DFT results

Within DFT (r2SCAN), hexagonal close-packed Mg is found to have a phonon-limited resistivity at 300 K of 4.2 μΩ cm. Measurements on Mg (P63/mmc) find a resistivity of 4.47 μΩ cm (pure). Within MACE-MPA-0 (machine-learned potential), intermetallic TaWTiRu (F-43m) is found to have a bulk modulus of 271 GPa. the zirconium ruthenium carbide Zr2RuC (P63/mmc) was studied in DFT (LDA), where its density of states within about 0.2 eV of the Fermi level equals 0.679 states/eV per atom. Within DFT-PBEsol, LaCuSi (P63/mmc) is found to have a lattice constant a of 4.180 Å, a lattice constant c of 8.214 Å, a density of 6.160 g/cm³ and a mean distance to the nearest neighbour of 2.665 Å. Experiment gives it a = 4.265, c = 8.154 Å (diffraction). Within DFT-PBEsol, the aluminum antimonide AlSb (F-43m) (pressure: 6 GPa) is found to have a shear modulus (Hill average) of 28.11 GPa, a Young's modulus (Hill average) of 75.37 GPa, an elastic constant C11 of 103.3 GPa, an elastic constant C12 of 66.49 GPa and an elastic constant C44 of 37.32 GPa. In experiments on AlSb (F-43m) at ambient pressure, the shear modulus is 31.9 GPa and the C44 is 41.5 GPa (300 K). In experiments on AlSb (sphalerite, F-43m) at ambient pressure, the C11 is 89.39 GPa (300 K, ultrasonic wave propagation). In experiments on AlSb (zinc blende, F-43m) at ambient pressure, the C12 is 43.41 GPa (300 K). In experiments on AlSb (zincblende, F-43m) at ambient pressure, the Young's modulus is 79.4 GPa (isotropic polycrystal average). Within DFT-PBEsol, anatase O2Ti (pressure: 4.5 GPa) is found to have a lowest optical phonon at the zone centre (negative if imaginary) of 149.8 cm⁻¹, a mean lattice thermal conductivity at 300 K of 10.76 W/(m K), a lattice thermal conductivity across the c axis at 300 K of 13.01 W/(m K), a lattice thermal conductivity along the c axis at 300 K of 6.260 W/(m K) and a mean lattice thermal conductivity at 300 K with a single isotope of each element of 10.80 W/(m K). When O2Ti (I41/amd) is measured, the thermal conductivity is 13.9 W/(m K) (film, 345 nm, in the basal plane, 295 K, beam-offset time-domain thermoreflectance) and the thermal conductivity is 4.3 W/(m K) (film, 345 nm, along c, 295 K, time-domain thermoreflectance). When O2Ti (anatase, I41/amd) is measured, the thermal conductivity is 5.7 W/(m K) (300 nm polycrystalline sputtered film, through-thickness, electrical conductivity below 3 S/m, pulsed light heating thermoreflectance). C2SiTi (R3m) was studied in DFT-PBEsol (remark: without LO-TO splitting), where its top optical phonon equals 753 cm-1. NiRuAl (P3m1) (on the lattice of NiCuAl) was studied in DFT-PBEsol, where its mean distance to the nearest neighbour equals 2.460 Å and its mean distance from the Ru site to its 12 nearest neighbours equals 2.597 Å. rock-salt BaTe (Fm-3m) (biaxial ε_∥ = +1%, (001) plane) was studied in MACE-MPA-0 (machine-learned potential), where its energy relative to the unstrained cell equals 2.140 meV/atom and its mean in-plane stress, positive in tension equals 0.753 GPa. the calcium fluoride CaF2 (Fm-3m) (pressure: 5 GPa) was studied in GLLB-SC, where its hole mass (harmonic mean over directions) equals 2.359 m_e. Within r²SCAN+D3(BJ), sylvite (ClK) is found to have a volume of 30.2 Å³/atom. When ClK (Fm-3m) is measured, the volume is 31.08 Å³/atom (298 K, diffraction). Within HSE06@PBE, cubic AsB (uniaxial [111] strain of +4.5%) is found to have a theoretical smallest direct gap of 3.171 eV. As measured, unstrained AsB (zinc blende, F-43m) has a smallest direct gap of 4.12 eV (300 K, spectroscopic ellipsometry).